DFT results

tetragonal La4 O1 Zn2 [#139]; hybrid DFT (HSE06); volume 27.2 Å^3/atom
tetragonal F1 Lu1 S1 [#129]; DFT (PBEsol); volume 15.0 Å^3/atom; vs experimental value: F1 Lu1 S1 (R-3m): volume = 18.72 Å³/atom (diffraction)
tetragonal La2 O2 Sb1 [#139]; MACE-MPA-0 (machine-learned potential); volume 22.9 Å^3/atom
Hg2SnGeSb4 [I-4]; SevenNet-0 (machine-learned potential); volume 34.9 Å^3/atom
cubic Ga1 Nb1 O4 [#216]; DFT (PBEsol); volume 25.0 Å^3/atom; vs experimental value: Ga1 Nb1 O4 (C2): volume = 12.59 Å³/atom (diffraction)
CuHg2AlS4 [I-42m]; hybrid DFT (HSE06); volume 22.1 Å^3/atom
RbKCaPbO4 [P2/m]; SevenNet-l3i5 (machine-learned potential); volume 17.1 Å^3/atom
triclinic Mn1 Mo1 Ta8 [#2], under 5 GPa; DFT (r2SCAN); volume 16.7 Å^3/atom